Ca2CuO2Br2 (I4/mmm): calculated and measured properties

Lattice constant a. Calculations give 3.861 Å with PBE+D3(BJ). In the lab it is 3.875 Å (diffraction).

Volume. Calculations give 20.97 Å³/atom with PBE, 18.99 Å³/atom with r²SCAN, 18.1 Å³/atom with r2SCAN+D3(BJ), 18.17 Å³/atom with r2SCAN+U+rVV10, 18.16 Å³/atom with r2SCAN+rVV10 and 17.91 Å³/atom with PBE+D3(BJ). Measurements give 18.52 Å³/atom (diffraction).